tetragonal CsI3Sn by r2SCAN+rVV10 -> average volume per atom 45.9 Å3/atom; vs experiment: CsI3Sn (Pnma): volume = 43.59 Å³/atom (300 K, diffraction)
B7Ru5 (P-6m2) by phonons alone in r2SCAN, at 300 K -> electronic mean free path ℓ at T = 300 K calculated with r²SCAN 24.4 nm
Nb4TcTe4 (I4/m) by DFT-r2SCAN -> enthalpy of formation -0.43 eV atom⁻¹
InPb (R-3m) by r2SCAN with the coupling to phonons -> electronic specific heat coefficient γ calculated with r2SCAN 5.72 mJ/(mol K²)
Ba3CaP2Br2 (Cm) by at 0 K, r2SCAN+rVV10 -> maximum clamped Pockels coefficient r^S 3.61 pm/V, maximum clamped electro-optic figure of merit n³r 44.3 pm/V, maximum clamped EO figure of merit n³r/εr (εr in the field direction) 3.44 pm/V
Br4Na2Pt (I4/m) by DFT-HSE06 -> calculated band gap 2.91 eV
Au2CuSb3Sn3 (R3m) by DFT-r2SCAN -> mean absorption cross section per unit volume of a small sphere in water at wavelengths from 700 to 1350 nm 2.3 μm² per μm³, mean absorption cross section per unit volume of a small sphere in water at wavelengths from 400 to 700 nm 7.9 μm² per μm³
O8SnTiZn4 (Pmc21) by DFT-r2SCAN -> enthalpy of formation -2.02 eV atom⁻¹
AlLi3Sb2 (Ibam) by r2SCAN, of the electrons alone, at long wavelengths -> optical birefringence 0.453, index of refraction 3.110
P2Si3 (C2/m), temperature: 300 by DFT-r2SCAN -> four-phonon scattering rate of heat-carrying phonons normalized to their total rate at 300 K (Boltzmann equation, r2SCAN functional) 8 %, phonon mean-free-path at a normalised accumulated thermal conductivity of 0.5 at 300 K (Peierls–Boltzmann equation, r²SCAN) 159.2 nm
ordered KBr0.5Cl0.5 (R-3m) by r2SCAN+rVV10 -> average volume per atom 32.5 Å3/atom
Cu2S3Si (Imm2), temperature: 600, doping: 20 by DFT-r2SCAN -> electron conductivity effective mass m*c (n = 10²⁰ cm⁻³, T = 600 K) 0.49 mₑ, n-type Nv*K* at 600 K and a carrier density of 10²⁰ cm⁻³ 3.4, peak thermoelectric power factor (PF) for electrons along the most favorable axis at 600 K with a constant relaxation time of 10 fs 96.4 μW/(cm K²), transport effective mass of holes for p = 10²⁰ cm⁻³ at 600 K 1.05 mₑ, complexity factor (p-type, 10²⁰ carriers/cm³, 600 K) 2.0, maximum p-type power factor along the best axis at 600 K (τ = 10 fs) 45.4 μW/(cm K²)
Cs2HfSe2S (C2221) by r2SCAN+rVV10 -> average volume per atom 35.1 Å3/atom
KLiSeO3 (Cc) by DFT-r2SCAN -> calculated direct gap Eg^dir 5.32 eV
AuSbTi6 (Pm-3) by DFT-r2SCAN -> average volume per atom 17.0 Å3/atom
LiO2Ta (R3m) by DFT-PBEsol -> maximum longitudinal piezoelectric stress coefficient 0.97 C m⁻², maximum longitudinal piezoelectric strain coefficient 12.5 pC/N, piezoelectric voltage coefficient g33 along the direction of its maximum 88.7 mV m/N, highest piezoelectric charge constant in shear 29.0 pC/N, dh 0.7 pC/N, highest piezoelectric coupling k² for thickness-longitudinal vibration 2.5 %
NiSi2Y (Cmcm) by DFT-PBEsol -> ρ 5.30 g/cm³, density of states at the Fermi level 0.50 per eV per atom
Al3CLa2Th3 (P63/mcm) by r2SCAN+rVV10 -> net magnetic moment μ 0.00 μB per atom
Cl4N4Pt (I4/m) by r2SCAN+D4 -> ρ 2.86 g/cm³, decomposition energy (negative if stable) 157 meV per atom
Br7Cs3Sn2 (I4/mmm) by r2SCAN+rVV10 -> net magnetic moment μ 0.00 μB per atom
I2Pb (C2/m) by DFT-r2SCAN -> electronic part of the relative permittivity (εel) 6.50; vs experiment: I2Pb (P-3m1): electronic permittivity = 5.9 (along c, infrared reflectivity)
Y2Ti3MoO12 (P-1) by DFT-r2SCAN -> enthalpy of formation -3.28 eV atom⁻¹
spinel O4Rh2Zn, temperature: 300 by DFT-r2SCAN -> maximum directional lattice thermal conductivity at 300 K from the Boltzmann transport equation with r2SCAN 52.57 W/mK, direction-averaged phonon thermal conductivity of the isotopically pure crystal at 300 K from the Boltzmann transport equation with r2SCAN 54.78 W/mK, four-phonon scattering rate of heat-carrying phonons normalized to their total rate at 300 K (Boltzmann equation, r2SCAN functional) 6 %, phonon mean-free-path at a normalised accumulated thermal conductivity of 0.5 at 300 K (Peierls–Boltzmann equation, r²SCAN) 180.9 nm
ordered Sr0.75Ca0.25 (Pm-3m) by DFT-PBEsol -> net magnetic moment μ 0.00 μB per atom